First-principles data

We ran PBE+D3(BJ) on In3Se2S (#8) and found that its mean interlayer d-spacing is 8.194 angstrom. When a (0 0 1)-oriented surface of osbornite (titanium nitride) (film thickness 12.6 Å) is calculated with PBEsol, the work function Φ is 2.97 eV. Experiment gives TiN (Fm-3m) a work function of 4.7 eV. We ran WC on a (0 0 1)-oriented surface of TiAu2 (#139) (film thickness 4.2 Å) (remark: doubtful: it includes the strain energy of another functional's geometry) and found that its γ_surf is 1.68 J/m^2. When the (110) surface of beta-Zn2V2O7 (C2/m) (5.0 Å film) is calculated with PBEsol, the ionization potential is 7.67 eV. When a neutral B antisite on the P site (3-fold site) in InBP2 (#156) (36-atom host supercell, chemical potentials taken from the elemental phases) is calculated with PBEsol, the defect formation energy is 1.46 eV. When a (11-20)-oriented surface of In2Al3P4As (#160) (film thickness 8.0 Å) is calculated with PET-OMat-S+D3(BJ) (machine-learned potential), the γ_surf is 0.91 J/m^2. When the (010) surface of Ga2AlAsSb2 (Imm2) (8.6 Å film) is calculated with r2SCAN, the E_vac − E_CBM is 3.94 eV. We ran LDA on an atomically thin sheet of GeGa2Te4 (#160) (1 ML) (remark: doubtful) and found that its work function Φ is 5.07 eV. We ran PBEsol on a substitutional Ge impurity at the Si site in B27 titanium monosilicide (6.25% Ge-doped) and found that its cell parameter a is 6.475 angstrom, its lattice constant b is 3.628 angstrom, its lattice constant c is 4.977 angstrom, its mean dopant-site bond length (CN = 9) is 2.593 angstrom and its relative change in mean atomic volume is 0.477 %. We ran PBEsol on a (1 1 0)-oriented surface of LiAsSe2 (#12) (film thickness 10.9 Å) and found that its calculated band gap E_g is 0.49 eV. Experimentally, bulk LiAsSe2 (Cc) has a band gap of 1.11 eV (powder). When Sc3Al2N5 (#12) is calculated with mBJ, the calculated widest gap in the density of states around E_F is 1.449 eV and the calculated E_LUMO − E_HOMO is 1.449 eV. When InAlPSb (#156) is calculated with PBE, the volume per atom is 27.8 Å3/atom. We ran PBEsol on a substitutional Zn impurity at the Al site (next to 1 As and 3 P) in Al2PAs (#160) (+4.5% biaxial strain in the (0001) plane (cubic {111}), 1 in 14 substituted) and found that its energy of substitution is 1.35 eV. We ran MACE-MPA-0 (machine-learned potential) on a substitutional In impurity at the Mo site (next to 3 S and 3 Te) in Mo2SSeTe2 (#156) (site fraction 1/8) (remark: doubtful: it includes the strain energy of another functional's geometry) and found that its energy of substitution is 2.67 eV. When the (010) surface of W3Ge2Si4 (Fmm2) (20.6 Å film) is calculated with LDA (remark: doubtful: it includes the strain energy of another functional's geometry), the γ_surf is 2.26 J/m^2. When the (010) surface of Ge5STe4 (Cm) (6.1 Å film) is calculated with LDA, the average nearest-neighbour interatomic distance is 2.577 angstrom, the distance between the top and bottom atomic planes of the slab is 4.092 angstrom and the minimum atomic pair distance r_min is 2.218 angstrom. When Hf2TiSe6 (#164) is calculated with PBE+D3(BJ) (remark: doubtful), the near-Fermi-level density of states (DOS, window half-width ≈ 0.4 eV) is 0.202 states/eV per atom. We ran PBEsol on a (1 0 0)-oriented surface of t-zirconia (film thickness 5.4 Å) and found that its ionization potential is 4.76 eV. We ran SevenNet-l3i5+D3(BJ) (machine-learned potential) on InGa3As4 (#8) and found that its volume per atom is 24.3 Å3/atom. We ran PBEsol on lanthanum yttrium sulfide (LaYS3) (#156) and found that its calculated band gap E_g is 2.04 eV. Measurements on LaYS3 (P21/m) find a band gap of 2.0 eV (at an unstated temperature). We ran PBE on a (11-20)-oriented surface of In2PAs (#160) (film thickness 4.3 Å) and found that its E_vac − E_CBM is 3.57 eV. When Mg3ZnO4 (#221) is calculated with HSEsol, the calculated widest gap in the density of states around E_F is 4.092 eV and the calculated E_LUMO − E_HOMO is 4.092 eV. When a (0 1 0)-oriented surface of Li2PdO2 (#71) (film thickness 5.7 Å) is calculated with PBEsol, the γ_surf is 0.71 J/m^2. We ran r2SCAN on an atomically thin sheet of BiSbSeTe2 (#160) (3 layers thick) and found that its calculated band gap E_g is 0.43 eV. When a (0 0 1)-oriented surface of Fe4Co (#139) (film thickness 21.1 Å) is calculated with r2SCAN+rVV10, the work function Φ is 3.86 eV. We ran r2SCAN on a (0 1 0)-oriented surface of VCoSi (#62) (film thickness 8.8 Å) and found that its work function Φ is 4.77 eV. When a (11-20)-oriented surface of TaVN2 (#187) (film thickness 4.3 Å) is calculated with PBEsol, the near-Fermi-level density of states (DOS, window half-width ≈ 0.2 eV) is 0.971 states/eV per atom. When a (1 0 0)-oriented surface of rutile-type ruthenium dioxide (film thickness 8.9 Å) is calculated with PBE, the work function Φ is 5.62 eV. Experiment gives RuO2 (P42/mnm) a work function of 4.95 eV (uniformly oxidised above 600 C). We ran PBEsol on a (0 1 0)-oriented surface of NbWGeSi3 (#38) (film thickness 4.6 Å) and found that its average nearest-neighbour interatomic distance is 2.531 angstrom, its distance between the top and bottom atomic planes of the slab is 2.615 angstrom and its minimum atomic pair distance r_min is 2.489 angstrom. When an atomically thin sheet of iron(II) sulfide (FeS) is calculated with WC, the work function Φ is 4.87 eV. When PAsO4 (#62) is calculated with PBEsol+D3(BJ), the electron effective mass m* is 1.16 m_e. We ran MACE-MPA-0+D3(BJ) (machine-learned potential) on In2TeSe (#160) and found that its B_0 is 25 GPa.